First-principles data

formula  symmetry  method  result  experiment
orthorhombic Sr2Fe2O5  Fmmm  HSE06  computed smallest valence-to-conduction band separation at the same k-point 3.32 eV; theoretical density 4.97 g/cm³; formation energy ΔE_cp relative to the most competing phases 26 meV per atom  Sr2Fe2O5 (Ima2): band gap 2.0 eV (film, optical transmission edge)
PbO  P4/nmm  HSE06  computed smallest valence-to-conduction band separation at the same k-point 2.97 eV  smallest direct gap 2.84 eV (300 K, optical absorption)
rhombohedral BiSbTe3  R3m  HSE06  computed smallest valence-to-conduction band separation at the same k-point 0.64 eV; computed E_gap with SO coupling 0.06 eV  -
NaBr  P63/mmc  HSE06  computed smallest valence-to-conduction band separation at the same k-point 5.19 eV  NaBr (NaCl structure, Fm-3m): band gap 7.5 eV
ZnInAsS  R3m  HSE06  computed smallest valence-to-conduction band separation at the same k-point 0.92 eV; computed E_gap with SO coupling 0.79 eV  -
monoclinic silver metaborate (AgBO2)  Cc  HSE06  computed smallest valence-to-conduction band separation at the same k-point 2.83 eV  -
orthorhombic sodium monouranate (Na2UO4)  Pccn  HSE06  computed smallest valence-to-conduction band separation at the same k-point 4.03 eV  -
triclinic Ba3Br4Cl2  P1  HSE06  computed smallest valence-to-conduction band separation at the same k-point 5.49 eV  -
tetragonal double perovskite barium yttrium tantalate  -  r2SCANh  computed smallest valence-to-conduction band separation at the same k-point 4.94 eV; computed E_gap with SO coupling 4.87 eV; theoretical density 7.09 g/cm³  Ba2YTaO6 (Fm-3m): band gap 4.6 eV (powder, diffuse reflectance)
trigonal GaAlN2  P3m1  HSE06  computed smallest valence-to-conduction band separation at the same k-point 4.21 eV  -
monoclinic Ag2CdGeTe2Se2  C2  HSE06  computed smallest valence-to-conduction band separation at the same k-point 0.80 eV  -
cubic YTa3N6  Ia-3  r²SCAN  computed smallest valence-to-conduction band separation at the same k-point 0.57 eV; computed E_gap with SO coupling 0.06 eV  -
tetragonal Cs2VF5  P4/mmm  r2SCANh  computed smallest valence-to-conduction band separation at the same k-point 2.86 eV; theoretical density 3.94 g/cm³; formation energy ΔE_cp relative to the most competing phases -26 meV per atom  -
monoclinic Ca2GaSbN4  P2_1  r²SCAN  computed smallest valence-to-conduction band separation at the same k-point 1.75 eV  -
tetragonal LiHgAsO4  I-4  HSE06  computed smallest valence-to-conduction band separation at the same k-point 3.76 eV; computed E_gap with SO coupling 3.31 eV  -
orthorhombic Ag2PbGeS4  Ama2  HSE06  computed smallest valence-to-conduction band separation at the same k-point 2.34 eV; computed E_gap with SO coupling 1.85 eV  band gap 1.68 eV (orthorhombic)
columbite-(Mn) (manganese niobate)  -  HSE06  computed smallest valence-to-conduction band separation at the same k-point 3.46 eV  -
alpha-gallium oxide  R-3c  HSE06  computed smallest valence-to-conduction band separation at the same k-point 4.89 eV; theoretical density 6.47 g/cm³; formation energy ΔE_cp relative to the most competing phases 29 meV per atom  smallest direct gap 5.3 eV (α (corundum)), density 6.4762 g/cm³ (α (corundum type), 297 K, X-ray density)
orthorhombic K2CuP  Cmcm  r2SCANh  computed smallest valence-to-conduction band separation at the same k-point 1.97 eV; theoretical density 2.75 g/cm³; formation energy ΔE_cp relative to the most competing phases -29 meV per atom  -
monoclinic CsK2AlO3  C2/m  HSE06  computed smallest valence-to-conduction band separation at the same k-point 4.51 eV  -
KCuHfS3  Cmcm  HSE06  computed smallest valence-to-conduction band separation at the same k-point 1.68 eV; computed E_gap with SO coupling 1.64 eV  optical gap 1.7 eV (roughly, at an unstated temperature, by diffuse reflectance, on a powder)
half-Heusler TiPdSn  -  HSE06  computed smallest valence-to-conduction band separation at the same k-point 1.68 eV; theoretical density 7.81 g/cm³; formation energy ΔE_cp relative to the most competing phases -64 meV per atom  -
thortveitite-type Mg2As2O7  C2/m  HSE06  computed smallest valence-to-conduction band separation at the same k-point 5.52 eV  -
InSe3  P1  HSE06  computed smallest valence-to-conduction band separation at the same k-point 1.54 eV  -
orthorhombic lithium gallate (LiGaO2)  Pna2_1  HSE06  computed smallest valence-to-conduction band separation at the same k-point 5.09 eV  band gap 5.6 eV (powder, optical band gap)
wolframite-type manganese tungstate  -  HSE06  computed smallest valence-to-conduction band separation at the same k-point 3.26 eV  -
rhombohedral Ba9Sc2Si6O24  R-3  HSE06  computed smallest valence-to-conduction band separation at the same k-point 6.42 eV; computed E_gap with SO coupling 6.20 eV  -
monoclinic Zn4MnSe5  Cm  HSE06  computed smallest valence-to-conduction band separation at the same k-point 2.53 eV  -
trigonal SrMnSeO6  P312  r2SCAN+U  computed smallest valence-to-conduction band separation at the same k-point 2.94 eV; computed E_gap with SO coupling 2.89 eV  -
rhombohedral Li4ZnN2  R-3m  HSE06  computed smallest valence-to-conduction band separation at the same k-point 3.12 eV  -
monoclinic Ca2(O2)Cl2  C2/m  HSE06  computed smallest valence-to-conduction band separation at the same k-point 5.28 eV  -
Ag3F5  P21/m  r²SCAN  computed smallest valence-to-conduction band separation at the same k-point 0.65 eV  -